Simulation summary

Compound & Space group & System & expt. & Theory & Remark & Result \\
\hline
2H-WTe$_{2}$ & - & - & WTe2 (6-layer polytype, Pmn21): band gap = 0.03 eV (film, doped, 2 layers, 10 K, ARPES) & rev-vdW-DF2 & - & calculated band gap 0.8 eV \\
Be8CoIrAl2 & P-4m2 & 1 + 1 superlattice & - & mBJ & - & onset of strong absorption (10 per μm) 1.159 eV; reflectance at 589 nm 48.18 %; refractive index at 589 nm 4.500; extinction coefficient at 589 nm 2.118; refractive index at 193 nm 1.835; extinction coefficient at 193 nm 2.638 \\
cubic AuSr$_{2}$ & Fm$\bar{3}$m, cubic & - & - & MS-B86bl & doubtful: it includes the strain energy of another functional's geometry & energy of formation -0.5 eV per atom \\
hexagonal BiSnCu$_{2}$ & P$\bar{6}$m2, hexagonal & - & - & r2SCAN & - & density 9.400 g/cm³; mean distance to the nearest neighbour 2.628 Å; lattice constant a 4.256 Å; lattice constant c 5.121 Å; mean distance from Bi to its 6 nearest neighbours 2.789 Å \\
rhombohedral Cu$_{2}$NiSr & R3m, rhombohedral & - & - & r2SCAN & - & calculated band gap 0.0 eV \\
orthorhombic YGe$_{3}$ & Cmcm, orthorhombic & - & - & AM05 & - & density of states within about 0.4 eV of the Fermi level 0.329 states/eV per atom \\
SnPbMg2Se2Te2 & P3m1 & 2 + 2 superlattice & - & HSE06 & - & energy of formation -0.8 eV per atom \\
orthorhombic In$_{2}$Mg$_{4}$Rh$_{3}$Pt$_{3}$ & Pmma, orthorhombic & 2/2 SL & - & PBEsol & - & volume 16 Å³ per atom \\
trigonal Ni$_{2}$TeSe$_{3}$S$_{3}$ & P$\bar{3}$1m, trigonal & 2/2 SL & - & HSE06 & - & calculated band gap 0.0 eV \\
tetragonal Al$_{2}$YLaO$_{6}$ & P4/mmm, tetragonal & 1/1 SL & - & TASK & - & median energy of the optical transitions 10.71 eV \\
orthorhombic Ni$_{4}$MoV & Pmmm, orthorhombic & 1/1 SL & - & r2SCAN & - & energy of formation -0.1 eV per atom \\
fluorite-type Al$_{2}$Pt & Fm$\bar{3}$m, cubic & - & - & EAM (force field) & - & elastic constant C11 132.4 GPa; elastic constant C12 112.2 GPa; elastic constant C44 -22.00 GPa \\
tetragonal Pt$_{2}$B & P4/mmm, tetragonal & - & - & PBEsol & - & bulk modulus 281 GPa \\
trigonal Bi$_{2}$O$_{3}$ & P$\bar{3}$m1, trigonal & - & Bi2O3 (P-421c): volume = 16.91 Å³/atom (diffraction) & MS1 & - & volume 15 Å³ per atom \\
monoclinic KCsCAs$_{2}$ & Cm, monoclinic & 3/3 SL & - & LDA & doubtful & hole mass (harmonic mean over directions) 1.091 m_e \\
cubic CuInK$_{2}$Cl$_{6}$ & Fm$\bar{3}$m, cubic & - & - & MACE-MPA-0 (machine-learned potential) & - & volume 26 Å³ per atom \\